Task: estimate the GGA-PBEsol result for Ni10Zn3Si3 in Amm2 ((010)-plane biaxial strain: +0.75%).
Answer: cell parameter a 7.420 angstrom, b lattice parameter 6.290 angstrom, c 7.519 angstrom, calculated density 8.208 g/cm³, mean NN distance 2.349 angstrom and shortest Ni nearest-neighbour distance 2.280 angstrom

Task: estimate the PBE+D3(BJ) result for BiSbTe3 in P21/m.
Answer: bulk modulus 37 GPa

Q: What does MACE-MPA-0 (machine-learned potential) give for In2GaPAs2 in Cm?
A: The G_Hill is 26.01 GPa, the E_VRH is 68.23 GPa, the ν (Hill average) is 0.311, the empirically predicted hardness H_V is 3.928 GPa, the polycrystalline longitudinal elastic wave velocity v_l is 4.363 km s⁻¹ and the S-wave velocity of the polycrystalline material is 2.283 km s⁻¹.

In experiments on unstrained PbTiO3 (tetragonal perovskite, P4mm), the highest zone-centre phonon is 626.8 cm⁻¹ (ceramic, 300 K, unpolarised Raman).
Task: estimate the PET-OMat-S (machine-learned potential) result for tetragonal lead titanate in P4mm ([001] axis strained uniaxially by +0.8%) (remark: without LO-TO splitting).
Answer: top zone-centre optical mode 757 cm-1

Task: estimate the r²SCAN result for Na3FeTi7O17 in Cm.
Answer: theoretical lowest unoccupied minus highest occupied band energy on the Brillouin-zone sampling grid (can exceed the band gap, 0 if smaller than 0.1 eV) 1.45 eV

Q: What does PET-OMAD-S (machine-learned potential) give for Mo3InTe3 in P63/m (-1% uniaxial strain along [11-20])?
A: The volume is 24.6 A^3/atom.

Task: estimate the WC result for ScInN2 in P4/mmm ([100]–[001] shear strain: +2.25%).
Answer: theoretical minimum vertical band gap 0.735 eV

Q: What does GGA-PBEsol give for SrCaAsI in Pmm2 ((001)-plane biaxial strain: -0.5%)?
A: The CBM effective mass is 0.27 m_0.

Q: What does GGA-PBEsol give for B3P2N in Cmc21 (remark: doubtful)?
A: The static relative permittivity is 10.9.

Q: What does GGA-PBE give for Mg5Zn2O7 in C2/m?
A: The volume is 9.8 A^3/atom.

Q: What does revPBE give for YSc4InN6 in C2?
A: The CBM effective mass is 0.34 m_0.

Q: What does GGA-PBEsol give for GaAlAsSb in R3m (-2% uniaxial strain along [0001]) (remark: without LO-TO splitting)?
A: The top zone-centre optical mode is 326 cm-1.

Task: estimate the PET-MAD-S 1.6 (machine-learned potential) result for In2GaAlN4 in P3m1.
Answer: volume 13.2 A^3/atom

Experiment gives unstrained SnS2 (4-layer polytype, P63mc) a band gap of 2.22 eV (optical absorption).
Q: What does PBE+D3(BJ) give for 4H-SnS2 in P63mc (+0.8% biaxial strain in the (0001) plane)?
A: The theoretical energy gap is 1.00 eV.

Task: estimate the GGA-PBE result for GdCo2SnGe in I4mm.
Answer: total magnetic moment per atom 1.42 μ_B/atom

Task: estimate the GGA-PBE result for Ga2AlAs3 in P3m1 (P3m1 atomic arrangement with 33% mixed pairs).
Answer: theoretical minimum vertical band gap 0.461 eV

Task: estimate the GGA-PBEsol result for rhombohedral aluminum carbide in R-3m ((0001)-plane biaxial strain: +1.5%).
Answer: hole effective mass (harmonic mean over directions) 0.717 m_0, total energy per atom referenced to zero strain 6.680 meV/atom and ⟨σ_∥⟩ (tension positive) 6.064 GPa

Q: What does PW91 give for Nb2CN in C2/m?
A: The DOS within ~0.2 eV of E_F is 0.357 states/eV per atom.

Q: What does HSE06@PBE give for MgCdSn2O4 in Pm (under 12 GPa pressure)?
A: The theoretical minimum vertical band gap is 1.625 eV.

Q: What does GGA-PBE give for NaLiCl2 in P4/mmm ((001)-plane biaxial strain: -3%)?
A: The cell parameter a is 3.747 angstrom, the c is 5.563 angstrom, the calculated density is 2.144 g/cm³, the mean NN distance is 2.650 angstrom, the shortest Li nearest-neighbour distance is 2.650 angstrom and the longest Li–neighbour distance in the first coordination sphere is 2.782 angstrom.

Task: estimate the GGA-PBEsol result for AgMoO3 in Pm-3m.
Answer: DOS within ~0.2 eV of E_F 0.231 states/eV per atom, G_Hill 72.19 GPa, E_VRH 196.5 GPa, elastic stiffness constant C11 443.0 GPa, elastic stiffness constant C12 132.7 GPa and elastic stiffness constant C44 40.79 GPa

In experiments on unstrained LiNbO3 (R3c), the smallest direct gap is 4.3 eV (single crystal, 298 K, direct transition).
Q: What does GW (G0W0@PBE) give for ferroelectric LiNbO3 in R3c (-1.5% biaxial strain in the (10-10) plane)?
A: The theoretical minimum vertical band gap is 4.982 eV.

Q: What does GGA-PBEsol give for CdAg in P-6m2?
A: The calculated density is 10.04 g/cm³, the mean NN distance is 2.916 angstrom, the cell parameter a is 2.993 angstrom, the c is 4.698 angstrom and the Ag-site bond length averaged over the 12 nearest neighbours is 2.955 angstrom.

Task: estimate the MACE-MPA-0 (machine-learned potential) result for Ag2BiAsO6 in R3 (remark: doubtful: it relaxed to a cell whose proportions differ from the given one's by over 8%).
Answer: ΔE_f -0.87 eV/atom

Q: What does r²SCAN give for Co2Fe in I4/mmm?
A: The theoretical energy gap is 0.00 eV.

Q: What does LDA give for CuAu-ordered AgInSe2 in P-4m2 (-1.5% biaxial strain in the (110) plane)?
A: The total energy per atom referenced to zero strain is 1.525 meV/atom and the ⟨σ_∥⟩ (tension positive) is -0.638 GPa.

Q: What does GGA-PBE give for Hf2ZrGeO8 in R3m?
A: The volume is 10.6 A^3/atom.

Task: estimate the LDA result for Sr4As2O in I4/mmm (remark: without LO-TO splitting).
Answer: top zone-centre optical mode 387 cm-1

Q: What does MACE-MPA-0+D3(BJ) (machine-learned potential) give for cadmium chloride in R-3m ([0001]–[1-100] shear strain: +1.5%)?
A: The lowest q = 0 optical phonon frequency ν_opt (minus sign if imaginary) is 119.1 cm-1.

Measurements on unstrained SrTiO3 (Pm-3m) find a volume of 11.91 Å³/atom (diffraction).
Q: What does GGA-PBE give for cubic strontium titanate ([111] axis strained uniaxially by +3%)?
A: The volume is 12.4 A^3/atom.

Q: What does r²SCAN give for Si2GeSn in P-4m2 ([001] axis strained uniaxially by -3%)?
A: The mean strain normal to the load axis is 0.906 %.

Task: estimate the PET-OMat-S (machine-learned potential) result for LiFe2AgO6 in R32.
Answer: volume 10.5 A^3/atom